First-principles data

MgSbO2Cl [#11] by G0W0 from r2SCAN → calculated E_g^G₀W₀ 5.17 eV
LuAlO3 [Pnma] by G0W0 from r2SCAN → calculated E_g^G₀W₀ 8.81 eV
ordered ZnSe0.8S0.2 [#160] by G0W0 from r2SCAN → calculated E_g^G₀W₀ 2.79 eV [measured: ZnSe0.8S0.2 (P63mc): band gap = 2.84 eV (nanostructure, UV-vis absorption edge)]
Cd5OS4 [#82] by G0W0 from r2SCAN → calculated E_g^G₀W₀ 1.88 eV
KLaZrO4 [P4/nmm] by G0W0 from r2SCAN → calculated E_g^G₀W₀ 6.10 eV
Pb3B2O6 [#12] by G0W0 from r2SCAN → calculated E_g^G₀W₀ 4.36 eV
HgCdSeS [R3m] by G0W0 from r2SCAN → calculated E_g^G₀W₀ 0.61 eV
Sr6YAl(BO3)6 [R-3] by G0W0 from r2SCAN → calculated E_g^G₀W₀ 7.98 eV
CaSrGe [#62] by G0W0 from r2SCAN → calculated E_g^G₀W₀ 1.00 eV
Dy3BiO3 [C2/m] by G0W0 from r2SCAN (remark: 4f levels left out) → calculated E_g^G₀W₀ 1.06 eV
Ga2AlAsTe3 [Cm] by G0W0 from r2SCAN → calculated E_g^G₀W₀ 1.52 eV
Ti3Sc2O9 [#12] by G0W0 from r2SCAN → calculated E_g^G₀W₀ 3.18 eV
K3SbS3 [#198] by G0W0 from r2SCAN → calculated E_g^G₀W₀ 4.52 eV
Be2ZnSe3 [#43] by G0W0 from r2SCAN → calculated E_g^G₀W₀ 4.15 eV
orthorhombic perovskite ZrSrO3 [#62] by G0W0 from r2SCAN → calculated E_g^G₀W₀ 5.93 eV
GaSc3O6 [#206] by G0W0 from r2SCAN → calculated E_g^G₀W₀ 5.00 eV
rhombohedral Al4C3 by G0W0 from r2SCAN → calculated E_g^G₀W₀ 2.40 eV [measured: band gap = 2.3 eV (single crystal, optical absorption)]
Na3SbSe3 [P213] by G0W0 from r2SCAN → calculated E_g^G₀W₀ 3.29 eV
Y2I3 [#12] by G0W0 from r2SCAN → calculated E_g^G₀W₀ 1.06 eV
NaBC [#194] by G0W0 from r2SCAN → calculated E_g^G₀W₀ 2.03 eV
Sr3Ge2B6O16 [#2] by G0W0 from r2SCAN → calculated E_g^G₀W₀ 8.08 eV
1T-HfS2 by G0W0 from r2SCAN → calculated E_g^G₀W₀ 2.22 eV [measured: band gap = 1.96 eV (n-type)]
ordered Mg0.75Zn0.25Te [#121] by G0W0 from r2SCAN → calculated E_g^G₀W₀ 3.68 eV
ZnCaF4 [#88] by G0W0 from r2SCAN → calculated E_g^G₀W₀ 9.98 eV
Ga2ZnS4 [#111] by G0W0 from r2SCAN → calculated E_g^G₀W₀ 3.71 eV
SiS [Cmc21] by G0W0 from r2SCAN → calculated E_g^G₀W₀ 1.13 eV
TiRaO3 [#160] by G0W0 from r2SCAN → calculated E_g^G₀W₀ 4.61 eV
SnSe2 [#122], atoms: as cut by G0W0 from r2SCAN → calculated E_g^G₀W₀ 2.25 eV [measured: SnSe2 (phase not stated): band gap = 1.0 eV (single crystal, indirect, forbidden transitions, optical absorption)]
Pr3NSe3 [#62] by G0W0 from r2SCAN (remark: 4f levels left out) → calculated E_g^G₀W₀ 2.11 eV
ErSm3O6 [#206] by G0W0 from r2SCAN (remark: 4f levels left out) → calculated E_g^G₀W₀ 5.62 eV
Sc3BiS6 [#15], against: Si by G0W0 from r2SCAN → calculated E_g^G₀W₀ 2.89 eV
ordered Sc0.25Ga0.75N [#8] by G0W0 from r2SCAN → calculated E_g^G₀W₀ 3.55 eV